According to PET-OMat-S (machine-learned potential), Ga<sub>3</sub>PAs<sub>2</sub> in Cm (ordered variant in Imm2) has a V/N of 22.8 A^3/atom.
At the LDA level, ordered Ga<sub>0.5</sub>Al<sub>0.5</sub>N in P3m1 (+1.5% biaxial strain parallel to (10-10)) shows a strain energy of 6.135 meV per atom and a half-trace of the in-plane stress tensor (compression negative) of 6.017 GPa.
At the PBE+D3(BJ)+U level, Mg<sub>7</sub>PbSe<sub>6</sub>Te<sub>2</sub> in Amm2 shows an effective mass of electrons of 0.57 m_0.
At the HSE06@PBE level, W<sub>2</sub>MoO<sub>9</sub> in Cmmm (+3% biaxial strain parallel to (100)) shows a calculated energy gap of 1.74 eV.
At the PBE level, VCuO<sub>2</sub> in P6<sub>3</sub>/mmc (at 3 gigapascals) shows a cell parameter a of 2.931 Å, a cell parameter along the c axis of 11.81 Å, a crystal density of 5.540 g cm⁻³ and an average nearest-neighbor distance ⟨d<sub>NN</sub>⟩ of 1.900 Å.
At the mBJ level, Y<sub>2</sub>C<sub>2</sub>N<sub>4</sub>O in C2/c (remark: doubtful) shows a m<sub>h</sub>* (harmonic average over directions) of 1.748 m_0.
According to GFN1-xTB (tight binding), ordered In<sub>0.75</sub>Al<sub>0.25</sub>N in Pc (+2% biaxial strain parallel to (001)) has a V/N of 16.4 A^3/atom.
At the r2SCAN level, AgLiTaNbO<sub>6</sub> in R3 shows a calculated minimum direct band gap of 2.582 eV.
According to PBEsol, LaTiPt<sub>2</sub> in Fm-3m (remark: not the ground state) has a DOS within ~0.2 eV of E<sub>F</sub> of 1.313 states/eV per atom, an average electron speed at the Fermi level of 3.200 10⁵ m/s, a near-E<sub>F</sub> spin polarization of 38.36 % and a largest single-site spin moment (m<sub>max</sub>) of 0.811 μB.
According to r2SCAN, LaCu<sub>2</sub>Sn<sub>2</sub> in P4/nmm (+3% uniaxial strain parallel to [001]) (remark: doubtful: the k-mesh, or the interpolation on it, may be too coarse) has a DOS within ~0.2 eV of E<sub>F</sub> of 0.333 states/eV per atom.
According to PET-OMat-S (machine-learned potential), K<sub>2</sub>TeCl<sub>6</sub> in Fm-3m (at 1 gigapascals) has a V/N of 29.0 A^3/atom. Measurements on K2TeCl6 (Fm-3m) at ambient pressure find a volume of 28.96 Å³/atom (diffraction).
At the PBE+D4 level, AlN in F-43m (remark: without LO-TO splitting) shows a highest optical phonon frequency at Γ of 658 cm⁻¹. Experimentally, AlN (F-43m) has a highest zone-centre phonon of 646 cm⁻¹ (film, infrared spectroscopic ellipsometry).